VFeNiZn3 [I4/mmm]
functional: r2SCAN
remark: doubtful
calculated density: 7.839 g/cc
mean nearest-neighbour distance: 2.559 Å
length of lattice vector a: 3.752 Å
lattice parameter c: 21.76 Å
mean Ni–neighbor distance (12 nearest neighbors): 2.585 Å
mean Fe–neighbor distance (12 nearest neighbors): 2.585 Å

Li<sub>2</sub>IrBr<sub>5</sub>Cl [P1, #1]
functional: r2SCAN+D3(BJ)
calculated density: 5.051 g/cc
mean nearest-neighbour distance: 2.451 Å
length of lattice vector a: 6.423 Å
length of lattice vector b: 6.425 Å
lattice parameter c: 6.930 Å
mean Cl–neighbor distance (3 nearest neighbors): 2.433 Å

Ni<sub>7</sub>PdSe<sub>8</sub> [P-3m1, #164]
functional: r2SCAN
calculated density: 7.625 g/cc
mean nearest-neighbour distance: 2.470 Å
length of lattice vector a: 7.356 Å
lattice parameter c: 5.340 Å
mean Pd–neighbor distance (8 nearest neighbors): 2.613 Å
mean Ni–neighbor distance (8 nearest neighbors): 2.540 Å

Pt<sub>2</sub>Sn<sub>2</sub>MoWS<sub>12</sub> [C2, #5]
functional: r2SCAN+rVV10
calculated density: 5.646 g/cc
mean nearest-neighbour distance: 2.423 Å
length of lattice vector a: 12.82 Å
length of lattice vector b: 10.85 Å
lattice parameter c: 6.262 Å
interaxial angle β in the conventional cell: 119.2 °

Mg<sub>4</sub>TaNbO<sub>9</sub> [P3c1, #158]
functional: HSE06
calculated density: 5.316 g/cc
mean nearest-neighbour distance: 1.958 Å
length of lattice vector a: 5.151 Å
lattice parameter c: 14.01 Å
mean Ta–neighbor distance (6 nearest neighbors): 2.001 Å
mean Nb–neighbor distance (6 nearest neighbors): 2.004 Å

Sr<sub>2</sub>Cu<sub>2</sub>SiGe<sub>3</sub> [Pm, #6]
functional: PBEsol
calculated density: 5.752 g/cc
mean nearest-neighbour distance: 2.612 Å
mean Si–neighbor distance (3 nearest neighbors): 2.414 Å
mean Ge–neighbor distance (3 nearest neighbors): 2.479 Å

Hf<sub>2</sub>TiSnS<sub>4</sub>Se<sub>4</sub> [C2/m, #12]
functional: r2SCAN+D3(BJ)
calculated density: 5.721 g/cc
mean nearest-neighbour distance: 2.537 Å
length of lattice vector a: 12.10 Å
length of lattice vector b: 7.314 Å
lattice parameter c: 8.630 Å
interaxial angle β in the conventional cell: 132.6 °

CaLa<sub>3</sub>In<sub>8</sub> [R3m, #160]
functional: r2SCAN
calculated density: 6.994 g/cc
mean nearest-neighbour distance: 3.236 Å
length of lattice vector a: 6.135 Å
lattice parameter c: 30.06 Å
mean La–neighbor distance (16 nearest neighbors): 3.638 Å

CuIr2Al4 [P4/mmm]
functional: r2SCAN
calculated density: 8.927 g/cc
mean nearest-neighbour distance: 2.556 Å
length of lattice vector a: 5.882 Å
lattice parameter c: 5.977 Å
mean Cu–neighbor distance (8 nearest neighbors): 2.561 Å

Mg4ZnSTeSe3 [P1]
functional: r2SCAN
calculated density: 3.573 g/cc
mean nearest-neighbour distance: 2.491 Å
length of lattice vector a: 5.922 Å
length of lattice vector b: 7.235 Å
lattice parameter c: 7.263 Å
mean Se–neighbor distance (4 nearest neighbors): 2.552 Å

Cs<sub>2</sub>MgBrCl<sub>3</sub> [Immm, #71]
functional: HSE06
calculated density: 3.350 g/cc
mean nearest-neighbour distance: 2.830 Å
length of lattice vector a: 5.137 Å
length of lattice vector b: 5.396 Å
lattice parameter c: 17.03 Å
average Cl nearest-neighbor distance: 2.518 Å

CsRb<sub>3</sub>Cd<sub>2</sub>Pb<sub>2</sub> [Pm, #6]
functional: HSE06
calculated density: 4.705 g/cc
mean nearest-neighbour distance: 3.421 Å
length of lattice vector a: 7.290 Å
length of lattice vector b: 6.927 Å
lattice parameter c: 7.476 Å
interaxial angle β in the conventional cell: 105.9 °

Pd<sub>4</sub>Pt<sub>4</sub>Si [Cm, #8]
functional: r2SCAN
calculated density: 15.42 g/cc
mean nearest-neighbour distance: 2.672 Å
length of lattice vector a: 11.60 Å
length of lattice vector b: 3.937 Å
lattice parameter c: 8.210 Å
interaxial angle β in the conventional cell: 134.9 °

K<sub>5</sub>Rb<sub>3</sub>Th<sub>2</sub>Se<sub>8</sub> [P1, #1]
functional: HSE06
calculated density: 3.698 g/cc
mean nearest-neighbour distance: 3.064 Å
length of lattice vector a: 8.229 Å
length of lattice vector b: 9.074 Å
lattice parameter c: 10.17 Å
mean K–neighbor distance (4 nearest neighbors): 3.272 Å

Fe<sub>4</sub>Ni<sub>3</sub>Pt<sub>3</sub>Cu<sub>2</sub> [I4/mmm, #139]
functional: PBEsol
calculated density: 12.71 g/cc
mean nearest-neighbour distance: 2.560 Å
length of lattice vector a: 3.648 Å
lattice parameter c: 21.83 Å
mean Ni–neighbor distance (12 nearest neighbors): 2.578 Å
mean Pt–neighbor distance (12 nearest neighbors): 2.577 Å

Cs2SiF6 [Fm-3m]
functional: PBEsol
calculated density: 3.922 g/cc
mean nearest-neighbour distance: 2.033 Å
length of lattice vector a: 8.840 Å
mean Cs–neighbor distance (12 nearest neighbors): 3.165 Å
expt.: a = 8.89 Å

Ca5MgTe6 [C2/m]
functional: r2SCAN
calculated density: 4.341 g/cc
mean nearest-neighbour distance: 3.102 Å
length of lattice vector a: 7.742 Å
length of lattice vector b: 13.41 Å
lattice parameter c: 7.740 Å
interaxial angle β in the conventional cell: 109.5 °

Ag<sub>2</sub>Sn<sub>2</sub>Si<sub>3</sub>GeTe<sub>8</sub> [C2/m, #12]
functional: r2SCAN
calculated density: 6.413 g/cc
mean nearest-neighbour distance: 2.929 Å
length of lattice vector a: 14.47 Å
length of lattice vector b: 8.356 Å
lattice parameter c: 8.489 Å
interaxial angle β in the conventional cell: 124.6 °

Cs4Bi2O5 [Cm]
functional: HSE06
calculated density: 5.348 g/cc
mean nearest-neighbour distance: 2.382 Å
length of lattice vector a: 10.92 Å
length of lattice vector b: 7.079 Å
lattice parameter c: 8.356 Å
interaxial angle β in the conventional cell: 98.33 °

Y<sub>5</sub>Rh<sub>2</sub>O<sub>12</sub> [C2/m, #12]
functional: PBEsol
calculated density: 5.726 g/cc
mean nearest-neighbour distance: 2.104 Å
length of lattice vector a: 12.21 Å
length of lattice vector b: 5.842 Å
lattice parameter c: 7.171 Å
interaxial angle β in the conventional cell: 107.2 °

TaNbO<sub>5</sub> [P4/nmm, #129]
functional: r2SCAN
calculated density: 5.936 g/cc
mean nearest-neighbour distance: 1.842 Å
length of lattice vector a: 7.058 Å
lattice parameter c: 3.974 Å
mean Nb–neighbor distance (4 nearest neighbors): 1.845 Å

Cs3KAg2As2 [Pm]
functional: HSE06
calculated density: 4.612 g/cc
mean nearest-neighbour distance: 3.111 Å
length of lattice vector a: 6.722 Å
length of lattice vector b: 6.414 Å
lattice parameter c: 6.992 Å
interaxial angle β in the conventional cell: 106.3 °

LaFeCoAsN [Cmc2<sub>1</sub>, #36]
functional: PBEsol
calculated density: 8.139 g/cc
mean nearest-neighbour distance: 2.065 Å
length of lattice vector a: 3.793 Å
length of lattice vector b: 10.79 Å
lattice parameter c: 6.834 Å
average Co nearest-neighbor distance: 1.805 Å

CdHgZn<sub>2</sub>Te<sub>4</sub> [I-4, #82]
functional: PBEsol
calculated density: 6.398 g/cc
mean nearest-neighbour distance: 2.677 Å
length of lattice vector a: 6.297 Å
lattice parameter c: 12.49 Å
mean Hg–neighbor distance (4 nearest neighbors): 2.817 Å
mean Cd–neighbor distance (4 nearest neighbors): 2.806 Å